DFT results

* CdHgZn6S8 (P3m1), sheared by +4.5% between the [11-20] and [1-100] axes: DFT-PBEsol average electron effective mass 0.15 mₑ
* PdAs2O6 (P-31m), on the lattice of NiAs2O6: DFT-PBE density of states within about 0.2 eV of the Fermi energy 0.409 states/eV per atom
* Na2BiNbO6 (R3): DFT-PBEsol average electron effective mass 0.51 mₑ
* W3MoS8 (Pmm2), (010) in-plane biaxial strain of +1.6%: DFT (LDA) hole effective mass mh* harmonically averaged over directions 0.609 mₑ
* Pb3SnTi2O9 (P4mm): MACE-MPA-0 (machine-learned potential) bulk modulus B0 69 GPa
* L12 FeNi3 (Pm-3m), -1% biaxial strain in the (001) plane: EAM (force field) atomic volume 10.3 A^3/atom; vs measured: unstrained FeNi3 (Pm-3m): volume = 11.14 Å³/atom (diffraction)
* Mg14GaSb (P-6m2): DFT-PBE density of states within about 0.4 eV of the Fermi energy 0.405 states/eV per atom
* Ti2RhAl (P4/mmm): MACE-MPA-0 (machine-learned potential) (remark: doubtful: it relaxed to a cell whose proportions differ from the given one's by over 8%) bulk modulus B0 148 GPa
* La2NiCdSb4 (P-4m2): DFT-PBE (remark: doubtful) density of states within about 0.2 eV of the Fermi energy 0.371 states/eV per atom
* YSc2In2N5 (Imm2), (001) in-plane biaxial strain of -2%: DFT-r2SCAN atomic volume 12.2 A^3/atom
* Ca2ZrSnO6 (P4/mmm): DFT-PBEsol shear modulus (VRH average) 86.46 GPa, VRH Young's modulus 220.8 GPa, elastic stiffness constant C11 276.5 GPa, elastic stiffness constant C12 144.1 GPa, elastic stiffness constant C13 78.16 GPa
* W5Nb (Cmmm): DFT-PBEsol density of states within about 0.2 eV of the Fermi energy 0.410 states/eV per atom
* WMoSe2Te2 (P-6m2): DFT-HSE06 calculated E_gap 0.89 eV
* Ca2HfZrO6 (P4/mmm): DFT-PBEsol (remark: without LO-TO splitting) highest Γ-point phonon frequency 827 cm-1
* GaAl5N6 (R3): DFT-PBEsol calculated lowest direct band-gap energy E_dir 3.689 eV
* B2 IrAl (Pm-3m), 4 GPa: DFT-PBE atomic volume 13.5 A^3/atom